Task: estimate the PET-OMat-S (machine-learned potential) result for hexagonal close-packed aluminium.
Answer: volume per atom 17 A^3/atom
When Al (Fm-3m) is measured, the volume is 16.60 Å³/atom (diffraction).

Task: estimate the DFT-PBEsol result for a 2D sheet of Cr$_3$S$_4$.
Answer: formation energy per atom -0.6 eV atom⁻¹

Task: estimate the DFT-r2SCAN result for GeCo (No. 221) (ferromagnetic) (remark: doubtful).
Answer: near-Fermi-level density of states (DOS, window half-width ≈ 0.4 eV) 0.317 states/eV per atom and spin polarisation in the vicinity of the Fermi level 18.44 %

Q: What does SevenNet-0 (machine-learned potential) give for SnTa$_3$CGe$_3$ (No. 8) (remark: doubtful: it relaxed to a cell whose proportions differ from the given one's by over 8%)?
A: The lowest optical-branch frequency at the BZ center (negative for an imaginary mode) is 16.62 cm^-1.

Task: estimate the PBE+D3(BJ) result for ZrSSe (No. 12) (constrained to the SnSSe lattice) (remark: doubtful).
Answer: CBM effective mass 0.53 m0

Task: estimate the MACE-MPA-0 (machine-learned potential) result for Sn$_3$GeSi$_2$N$_8$ (No. 6) ((100)-plane biaxial strain: +2%).
Answer: strain energy E$_s$ 7.272 meV/atom and avg. in-plane stress (+ = tension) 4.188 GPa

Task: estimate the PET-OMat-S (machine-learned potential) result for MoVN$_2$ (No. 25).
Answer: bulk modulus 356 GPa

Task: estimate the DFT-PBE result for Si3Ge3N8 (Pm) (+0.5% biaxial strain in the (001) plane).
Answer: direction-averaged hole mass m$_h$ (harmonic mean) 1.276 m0, strain energy E$_s$ 0.645 meV/atom and avg. in-plane stress (+ = tension) 1.923 GPa

Task: estimate the DFT-PBE result for lead metastannate (No. 221) (constrained to the PbTiO$_3$ lattice).
Answer: mean NN distance 2.149 angstrom and mean bond length between the Sn site and its 6 nearest neighbours 1.984 angstrom

Q: What does DFT-PBEsol give for BaAl$_2$TiO$_6$ (No. 123) (under 1.5 GPa pressure)?
A: The volume per atom is 10 A^3/atom.

Task: estimate the DFT (LDA) result for Ba$_2$PCl (No. 166) (+4.5% uniaxial deformation along [1$\bar{1}$00]).
Answer: lowest optical-branch frequency at the BZ center (negative for an imaginary mode) 73.27 cm^-1

Task: estimate the DFT-PBE result for Au$_2$In$_3$Sb (No. 160) ((0001)-plane biaxial strain: +2%).
Answer: calculated band-gap energy 0.0 eV

Task: estimate the DFT-PBEsol result for HfPbCSn (No. 156).
Answer: ρ$_{calc}$ 10.16 g/cc, mean NN distance 2.442 angstrom, lattice parameter along the a axis 3.406 angstrom, lattice constant c 16.80 angstrom and mean bond length between the Hf site and its 4 nearest neighbours 3.078 angstrom

Q: What does PBE+D3(BJ) give for Ta$_2$NbSe$_2$Te$_4$ (No. 8) (-1.5% uniaxial deformation along [001])?
A: The volume per atom is 23 A^3/atom.

Task: estimate the SevenNet-0 (machine-learned potential) result for ordered InP$_{0.2}$As$_{0.8}$ (No. 82) ((001)-plane biaxial strain: -1%).
Answer: volume per atom 29 A^3/atom

Q: What does DFT-PBE give for Ruddlesden-Popper barium orthoplumbate (No. 139)?
A: The volume per atom is 18 A^3/atom.
In the lab, Ba2PbO4 (I4/mmm) shows a volume of 17.44 Å³/atom (diffraction).

Task: estimate the DFT-PBE result for In$_6$P$_5$As (No. 8) (remark: doubtful: the gap is so narrow that the bands may be inverted).
Answer: CBM effective mass 0.03 m0

Task: estimate the PBE0@PBE result for Cs$_2$Pb$_2$Br$_3$I$_3$ (No. 65).
Answer: calculated min. direct gap 2.481 eV
In experiments on Cs2Pb2Br3I3 (alloy, Pnma), the band gap is 2.17 eV (film, 295 K, optical absorption).

Q: What does PBE+D3(BJ) give for SnZrGe2Se8 (Pmm2) (at 8 GPa)?
A: The lattice parameter along the a axis is 3.540 angstrom, the unit cell dimension b is 5.127 angstrom, the lattice constant c is 13.72 angstrom, the ρ$_{calc}$ is 6.583 g/cc, the mean NN distance is 2.555 angstrom and the shortest center-to-vertex distance in the Se coordination polyhedron is 2.455 angstrom.

Q: What does DFT (LDA) give for Cd$_3$ZnSeTe$_3$ (No. 160) (under 1 GPa pressure)?
A: The CBM effective mass is 0.06 m0.

Q: What does DFT-r2SCAN give for LuZrNO2 (Pmma)?
A: The calculated min. direct gap is 1.664 eV.

Task: estimate the r²SCAN+D4 result for Li$_6$O$_2$ClBr (No. 123) (+3.6% uniaxial deformation along [001]).
Answer: strain energy E$_s$ 3.136 meV/atom and σ$_{uniaxial}$ (tensile > 0) 2.631 GPa

Q: What does PET-OMAD-S (machine-learned potential) give for potassium metazirconate (No. 62) (+4.5% [001]/[010] shear strain)?
A: The strain energy E$_s$ is 2.197 meV/atom and the shear stress component is 0.882 GPa.

Task: estimate the MACE-MPA-0 (machine-learned potential) result for Eu₂AgCuAs₂ (P6̄m2).
Answer: formation energy per atom -0.8 eV atom⁻¹

Q: What does DFT-r2SCAN give for a sheet of TiPtS2Se2 (on the lattice of SnPtS2Se2)?
A: The mean NN distance is 2.443 angstrom, the thickness d from the bottommost to the topmost atom is 2.782 angstrom and the mean bond length between the Ti site and its 6 nearest neighbours is 2.551 angstrom.

Q: What does PET-OMAD-S (machine-learned potential) give for WIr3O8 (R-3) (+1.2% biaxial strain in the (0001) plane)?
A: The volume per atom is 10 A^3/atom.

Task: estimate the DFT-PBEsol result for a 2D sheet of SnPtS$_4$.
Answer: CBM effective mass 0.50 m0

Task: estimate the SevenNet-l3i5+D3(BJ) (machine-learned potential) result for In$_2$GaAlO$_6$ (No. 8) (remark: without LO-TO splitting).
Answer: highest-frequency Γ mode without LO–TO splitting 755 cm^-1

Q: What does MS2 give for L12 Fe3Ni (Pm-3m)?
A: The near-Fermi-level density of states (DOS, window half-width ≈ 0.2 eV) is 0.981 states/eV per atom, the mean Fermi velocity ⟨v$_F$⟩ is 3.361 10⁵ m/s, the spin polarisation in the vicinity of the Fermi level is 1.42 % and the maximum local spin moment is 1.905 Bohr magnetons.

Task: estimate the LAK result for PbHgSe$_2$ (No. 166) (under 3 GPa pressure).
Answer: volume per atom 27 A^3/atom

Task: estimate the DFT-PBEsol result for HfSiC$_2$ (No. 160) (remark: doubtful).
Answer: CBM effective mass 0.43 m0

Q: What does DFT (LDA) give for Zr$_4$CN$_3$ (No. 65) (-2% uniaxial deformation along [001])?
A: The near-Fermi-level density of states (DOS, window half-width ≈ 0.2 eV) is 0.262 states/eV per atom, the strain energy E$_s$ is 6.249 meV/atom and the σ$_{uniaxial}$ (tensile > 0) is -8.612 GPa.